Calculated properties

compound, symmetry, case, theory, remark, result, observed
Cd4Te3Se, P-43m, -1.6% biaxial strain in the (001) plane, r2SCAN, -, average volume per atom 33 Å^3/atom, -
rock salt TiC, "Fm-3m, cubic", -, GFN1-xTB (tight binding), -, average volume per atom 10 Å^3/atom, volume 10.13 Å³/atom (diffraction)
SrCd2As2, "P-3m1, trigonal", uniaxially strained by -0.8% along [0001], LDA, without LO-TO splitting, highest phonon wavenumber at q = 0 (without LO–TO splitting) 182 cm-1, -
AlAg2Cu5, "C2/m, monoclinic", -, PET-OMat-S (machine-learned potential), -, modulus of rigidity (Hill average) 32.45 GPa; Young's modulus (Voigt–Reuss–Hill average) 89.32 GPa; polycrystalline Poisson's ratio ν (Hill average) 0.376; longitudinal sound velocity vl (polycrystalline) 4.381 km s⁻¹; transverse sound velocity vt of the polycrystalline aggregate 1.952 km s⁻¹; θD from elastic constants 274.3 K, -
CuZn2AlTe4, "C2, monoclinic", -, PBEsol, -, calculated band gap Eg 1.1 eV, -
K4CuCl5, R3m, -, vdW-DF-C09, -, hole effective mass mh* harmonically averaged over directions 4.499 m₀, -
TiCo2IrSi5, "P3m1, trigonal", -, PBEsol, -, average volume per atom 14 Å^3/atom, -
Cd3SbCl3, Pm-3m, on the lattice of Cd3SbBr3, PBEsol, -, polycrystalline Poisson's ratio ν (Hill average) 0.289; longitudinal sound velocity vl (polycrystalline) 3.383 km s⁻¹; transverse sound velocity vt of the polycrystalline aggregate 1.842 km s⁻¹; θD from elastic constants 202.5 K, -
LiMg2AlSe4, "I-4, tetragonal", -, PBEsol, -, formation energy from the elements -1.1 eV atom⁻¹, -
CTe2, "P42/mnm, tetragonal", at a pressure of 2 GPa, HSE06+D3(BJ), -, calculated Eg^dir 1.583 eV, -
β-MoSi2, -, under biaxial strain of +1.6% in the (10-10) plane, M06-SX, -, calculated Eg^dir 1.367 eV, -
Zr2Ti4GeAs2, "Amm2, orthorhombic", "(001)-plane biaxial strain: +3%, cell clamped out of plane", r2SCAN, -, nearest-neighbor distance averaged over all atoms 2.700 Å; smallest first-neighbour distance of germanium 2.558 Å; longest center-to-vertex distance in the Ge coordination polyhedron 3.056 Å, -
Mn2CuGaN, "P4/mmm, tetragonal", -, PBEsol+DMFT, not the ground state, maximum PM-phase persistent d-shell moment 3.005 Bohr magnetons; maximum instantaneous local moment of a d shell 3.287 Bohr magnetons, -
C14H24Si2, C2/m, at 0.5 GPa, AK13, doubtful, hole effective mass mh* harmonically averaged over directions 5.071 m₀, -
Mn2CoPb3, "Cmmm, orthorhombic", cell parameters taken from Mn2CoSn3, AM05, -, DOS within ~0.2 eV of EF 0.848 states/eV per atom; spin polarization near the Fermi level -45.32 %; maximum spin magnetic moment on a single atom 2.217 Bohr magnetons, -
C6H4ClNO, "P21, monoclinic", under biaxial strain of +2% in the (100) plane, HSE06+D3(BJ), -, calculated band gap Eg 2.2 eV, -
VCrMnGe, "F-43m, cubic", -, PBEsol, doubtful, polycrystalline Poisson's ratio ν (Hill average) 0.315; longitudinal sound velocity vl (polycrystalline) 6.584 km s⁻¹; transverse sound velocity vt of the polycrystalline aggregate 3.419 km s⁻¹; θD from elastic constants 498.4 K, -
FeCoPt5, "R3m, rhombohedral", uniaxially strained by +1% along [0001], EAM (force field), -, "strain energy 0.970 meV/atom; σ (uniaxial, tension positive) 2.238 GPa", -
chalcopyrite LiInSe2, "I-42d, tetragonal", -, vdW-DF-C09, doubtful: it includes the strain energy of another functional's geometry, formation energy from the elements -0.9 eV atom⁻¹, -
GaB3NPAs2, Cm, -, r2SCAN, -, optical absorption threshold at 10 per micron 2.923 eV; reflectance at 589 nm 30.06 %; real refractive index (589 nm) 3.424; k at 589 nm 0.104; real refractive index (193 nm) 2.647; k at 193 nm 3.014, -
C2Cl4N3As, "Cmcm, orthorhombic", -, rVV10, -, min. optical phonon freq. at Γ (imag. as negative) 36.20 cm-1, -
TaRhAuZn, "I-4m2, tetragonal", -, PBEsol+DMFT, -, calculated band gap Eg 0.0 eV, -
Ge7S2SeTe4, "R3m, rhombohedral", "(0001)-plane biaxial strain: +1.6%, cell clamped out of plane", PBEsol, -, calculated band gap Eg 0.4 eV, -
PbTa2O6, "P-31m, trigonal", -, MACE-MPA-0 (machine-learned potential), -, elastic stiffness constant C44 37.00 GPa; polycrystalline Poisson's ratio ν (Hill average) 0.314; longitudinal sound velocity vl (polycrystalline) 4.491 km s⁻¹; transverse sound velocity vt of the polycrystalline aggregate 2.338 km s⁻¹; θD from elastic constants 316.0 K, -
hexagonal close-packed Lu, -, uniaxially strained by +1.5% along [11-20], HSE06, -, "DOS within ~0.2 eV of EF 1.548 states/eV per atom; mean carrier speed at the Fermi energy 3.174 10⁵ m/s; strain energy 1.196 meV/atom; σ (uniaxial, tension positive) 0.889 GPa", -
Sc4CSeS2, P-1, -2.4% biaxial strain in the (001) plane, r2SCAN, -, longest center-to-vertex distance in the C coordination polyhedron 2.368 Å; lattice strain perpendicular to the (001) planes 1.582 %, -
B7N5P2, "R3m, rhombohedral", under biaxial strain of +0.75% in the (11-20) plane, GFN1-xTB (tight binding), -, calculated band gap Eg 0.9 eV, -
Pb2PdO3, "Immm, orthorhombic", -, r2SCAN, -, formation energy from the elements -0.9 eV atom⁻¹, -
Zr6PdBi2, "P-62m, hexagonal", -, PBEsol, -, average volume per atom 22 Å^3/atom, -
Mn2W7, "P-3m1, trigonal", -, PET-OMat-S (machine-learned potential), -, average volume per atom 15 Å^3/atom, -
BaLaTe2F, "P4/nmm, tetragonal", -, r2SCAN, -, formation energy from the elements -2.6 eV atom⁻¹, -
SnPtS4, "Pma2, orthorhombic", -, PBEsol, -, electron effective mass 0.63 m₀, -